DFT results

According to B1WC, zinc-blende BP in F-43m (+1% uniaxial strain along [110]) has a computed minimum direct band gap of 4.279 eV. When BP (F-43m) is measured, the smallest direct gap is 4.25 eV (film, photo- and electroreflectance).
At the LDA level, PbZrO3 in P21/m (at 12 GPa) shows a computed minimum direct band gap of 2.858 eV.
At the HISS level, MgPb<sub>3</sub>Sn<sub>2</sub>Te<sub>6</sub> in C2/m (at 8 GPa) shows a computed minimum direct band gap of 0.683 eV.
At the r²SCAN level, InAl<sub>3</sub>P<sub>2</sub>SbAs in Amm2 (at 6 GPa) (remark: doubtful: the gap is so narrow that the bands may be crossed or inverted) shows a computed minimum direct band gap of 0.364 eV.
At the r2SCAN+rVV10 level, LiScPb<sub>2</sub>O<sub>6</sub> in R3 (+0.8% axial strain in the [11-20] direction) shows a computed minimum direct band gap of 1.586 eV.
According to evGW0@r2SCAN, CsHO in Cmc2<sub>1</sub> ((001) biaxial strain, ε = +1.5%) has a computed minimum direct band gap of 6.431 eV.
At the PBE0 level, Sn6Si3Ge in R3m (at 3 GPa) shows a computed minimum direct band gap of 0.905 eV.
At the HISS level, MgHg<sub>6</sub>Te<sub>7</sub> in R3m (-1.6% axial strain in the [0001] direction) shows a computed minimum direct band gap of 0.517 eV, an E(ε) − E(0) of 1.670 meV atom⁻¹ and a σ<sub>uniaxial</sub> (tensile > 0) of -0.963 GPa.
At the r²SCAN level, Zn<sub>2</sub>GeO<sub>4</sub> in I-42m (in the unit cell of Zn<sub>2</sub>SiO<sub>4</sub>) shows a computed minimum direct band gap of 2.751 eV. Measurements on unstrained Zn2GeO4 (R-3) find a band gap of 4.4 eV (powder, diffuse reflectance).
At the HSE06 level, Zn<sub>4</sub>InGaO<sub>7</sub> in P6<sub>3</sub>/mmc ((11-20) biaxial strain, ε = -3.6%) shows a computed minimum direct band gap of 2.824 eV.
According to rVV10, Ga<sub>2</sub>IClBr<sub>4</sub> in P1 has a computed minimum direct band gap of 1.610 eV.
At the PBEsol level, ThNI in P4/nmm shows a computed minimum direct band gap of 2.563 eV.